{"formula": "tetragonal CdMg₃Te₄", "sg": "#115", "xc": "HSEsol", "computed maximum bandgap in the neighbourhood of the Fermi energy [eV]": 2.718, "computed ε(lowest unoccupied) − ε(highest occupied) [eV]": 2.718, "experimental value": "CdMg3Te4 (alloy, F-43m): band gap = 2.8 eV (film)"}
{"formula": "AlGaBi2O8", "sg": "Immm", "xc": "WC", "remark": "doubtful: it includes the strain energy of another functional's geometry", "formation energy [eV per atom]": -1.5}
{"formula": "trigonal In₆Se₅S", "sg": "#156", "case": "Zn at the In position (site 2 of 6), on 1 of 18 sublattice sites", "xc": "rVV10", "remark": "doubtful", "net spin magnetic moment per cell [μB]": 0.245, "largest single-site spin moment (m_max) [μB]": 0.021}
{"formula": "Ba2FeTaO6", "sg": "P4/mmm", "case": "neutral Ba interstitial, 30-atom cell", "xc": "HSE06", "remark": "not the ground state", "electronic DOS in a window of about ±0.4 eV centered on the Fermi energy [states/eV per atom]": 0.078, "spin polarisation of the electronic states near the Fermi level [%]": -64.21, "net spin magnetic moment per cell [μB]": 13.78, "largest single-site spin moment (m_max) [μB]": 4.051}
{"formula": "Sb2Ge2O7", "sg": "C2/m", "xc": "SevenNet-l3i5 (machine-learned potential)", "formation energy [eV per atom]": -1.4}
{"formula": "TiHg", "case": "(101) film, about 14 Å thick", "xc": "HSE06", "remark": "doubtful", "work function Φ [eV]": 4.4}
{"formula": "rhombohedral Al₄Ga₃InP₈", "sg": "#160", "case": "Zn at the Al position (site 2 of 4), on 1 of 12 sublattice sites", "xc": "HSE06", "computed maximum bandgap in the neighbourhood of the Fermi energy [eV]": 1.903, "computed ε(lowest unoccupied) − ε(highest occupied) [eV]": 0.000}
{"formula": "BaVN3", "sg": "Cmcm", "xc": "PBEsol", "electronic DOS in a window of about ±0.2 eV centered on the Fermi energy [states/eV per atom]": 0.237}